r²SCAN+D3(BJ) run on LiTaIrAl (space group F-43m, #216), (001) plane strained biaxially by +3% finished: static dielectric constant ε0 = 32.5
LDA run on Ga6N5As (space group P31m, #157) finished: electron effective mass = 0.13 m₀
r²SCAN+D3(BJ) run on zinc hexafluorostannate (ZnSnF6) (space group R-3, #148), (0001) plane strained biaxially by +3% finished: theoretical band-gap energy = 4.65 eV
LDA run on merenskyite (palladium ditelluride), ε_[0001] = -2.25%, uniaxial finished: theoretical band-gap energy = 0.00 eV; vs expt.: unstrained PdTe2 (C6, P-3m1): band gap 0 eV (a metal, no gap)
r²SCAN+rVV10 run on Ba2AlTaO6 (space group Fm-3m) finished: electron effective mass = 0.91 m₀
HSE06 run on Zn2Sn (space group Fm-3m, #225) finished: theoretical band-gap energy = 0.00 eV
r²SCAN run on HfSiC2 (space group P3m1), +1% uniaxial strain along [0001] finished: lattice constant a = 3.354 angstrom, c-axis lattice parameter = 5.392 angstrom, density ρ = 7.287 g/cm³, mean distance to the closest neighbouring atom = 1.950 angstrom, shortest bond length from Hf to its first coordination sphere = 2.080 angstrom, maximum first-shell bond length around hafnium = 2.240 angstrom
PET-OMAD-S (machine-learned potential) run on Sc2PSe (space group P4/mmm, #123) finished: polycrystalline shear modulus in the Voigt-Reuss-Hill approximation = 56.56 GPa, aggregate Young's modulus Y (VRH) = 139.6 GPa, C11 = 156.0 GPa, C12 = 87.87 GPa, C13 = 16.36 GPa, C33 = 235.4 GPa
HSE06 run on WAlS4 (space group C2/m) finished: lowest ω_opt(Γ) (< 0 if imaginary) = 83.09 cm^-1
r²SCAN run on CaCu2Zn2 (space group I4/mmm) finished: density of states within about 0.2 eV of the Fermi energy = 0.396 states/eV per atom, free-carrier plasma energy averaged over all directions = 6.789 eV, intraband plasma frequency ωp (E ∥ ab) = 7.237 eV, Drude plasma energy ħω_p along the c axis = 5.789 eV, directionally averaged resistivity–mean free path product = 9.869 10⁻¹⁶ Ω m², product of resistivity and electron mean free path in the ab plane = 8.751 10⁻¹⁶ Ω m²
PET-MAD-S 1.6 (machine-learned potential) run on TaNbAs2P2 (space group P-1, #2) finished: S-wave velocity of the polycrystalline material = 3.246 km/s, Debye temperature from elastic constants = 415.4 K
PBEsol run on NbIr2 (space group Cmcm, #63) (remark: without LO-TO splitting) finished: ω_max(Γ) = 223 cm^-1
optB88-vdW run on ordered AlP0.75As0.25 (space group R-3m, #166) finished: density of states within about 0.2 eV of the Fermi energy = 0.295 states/eV per atom
G0W0+BSE run on TiGe3O8 (space group P-4m2, #115) finished: binding energy of the lowest zero-momentum exciton = 1.677 eV, excitation energy of the lowest-lying bright excitonic state = 5.641 eV, BSE refractive index at 589 nm = 1.580
HSE06 run on ScPtNiZn (space group I-4m2, #119) finished: E_form = -0.81 eV atom⁻¹
LDA run on Co2AlSi (space group Fm-3m, #225), (110) biaxial strain, ε∥ = +1.6%, ε⊥ = 0 finished: density of states within about 0.2 eV of the Fermi energy = 0.580 states/eV per atom, average vF = 3.492 10⁵ m/s, spin polarization around the Fermi energy = 3.52 %, largest local magnetic moment (spin contribution) = 0.484 μB, strain energy per atom = 8.594 meV per atom, mean in-plane normal stress in the tension-positive convention = 8.000 GPa
MACE-MPA-0 (machine-learned potential) run on W5Ag (space group Cmmm, #65) finished: V/N = 16.3 Å3/atom
r²SCAN run on Ti3Mn (space group Immm, #71) finished: density of states within about 0.2 eV of the Fermi energy = 0.712 states/eV per atom, average vF = 3.076 10⁵ m/s
r²SCAN+rVV10 run on RuNiAgAl2 (space group I4mm), +2.25% biaxial strain in the (001) plane finished: strain energy per atom = 10.67 meV per atom, mean in-plane normal stress in the tension-positive convention = 5.594 GPa
r²SCAN run on gallium tantalate (GaTaO4) (space group Cmmm, #65) finished: lattice constant a = 6.485 angstrom, b = 6.672 angstrom, c-axis lattice parameter = 3.034 angstrom, density ρ = 7.962 g/cm³, mean distance to the closest neighbouring atom = 1.981 angstrom, shortest bond length from Ta to its first coordination sphere = 1.973 angstrom
HSE06 run on CoNiHg2 (space group P4/mmm) finished: theoretical band-gap energy = 0.00 eV
HSE06 run on Ag2TiSeTe2 (space group Cmc2_1, #36) finished: V/N = 29.7 Å3/atom
PET-OMAD-S (machine-learned potential) run on HgIn2PbCl4 (space group C2/m) (remark: without LO-TO splitting) finished: ω_max(Γ) = 196 cm^-1
r²SCAN run on InGaAl2N4 (space group Cm, #8) (remark: without LO-TO splitting) finished: ω_max(Γ) = 730 cm^-1
r²SCAN run on Rh2O3(II)-type indium oxide, (001) plane strained biaxially by +4.5% (remark: without LO-TO splitting) finished: ω_max(Γ) = 618 cm^-1; vs expt.: unstrained In2O3 (cubic bixbyite, Ia-3): highest zone-centre phonon 636.2 cm⁻¹ (single crystal, 10 K, Raman spectroscopy)
PET-OMat-S (machine-learned potential) run on CaC2-type barium peroxide, (110) plane strained biaxially by -4.5% finished: strain energy per atom = 35.83 meV per atom, mean in-plane normal stress in the tension-positive convention = -8.506 GPa
PBEsol+D3 run on ordered AlAs0.5Sb0.5 (space group P-4m2, #115), lattice parameters set to Ga2AsSb values finished: theoretical band-gap energy = 0.66 eV
HSE06 run on BaSe2S (space group P-42_1m, #113), ε_[100] = -1%, uniaxial finished: theoretical band-gap energy = 1.88 eV
r²SCAN run on Zn3Ag (space group Cmmm) finished: density ρ = 8.485 g/cm³, mean distance to the closest neighbouring atom = 2.741 angstrom, lattice constant a = 5.541 angstrom, b = 7.567 angstrom, c-axis lattice parameter = 2.838 angstrom, mean distance d_avg of the 12 nearest atoms from the Zn site = 2.762 angstrom
WC run on ZrAu3 (space group P6_3/mmc, #194) finished: density of states within about 0.2 eV of the Fermi energy = 0.672 states/eV per atom
PET-OMat-S+D3(BJ) (machine-learned potential) run on Bi2S3 (space group P21/c) (remark: without LO-TO splitting) finished: ω_max(Γ) = 301 cm^-1
HSE06 run on Cu4Cd2SiGeS8 (space group Pm, #6) finished: E_form = -0.61 eV atom⁻¹